Computed values

Crystal & System & Functional & Mean atomic volume [Å³/atom] & lab value \\
\hline
fcc Ag & at p = 6 GPa & PBE & 16.9 & Ag (Fm-3m) at ambient pressure: volume = 17.05 Å³/atom (293 K, diffraction) \\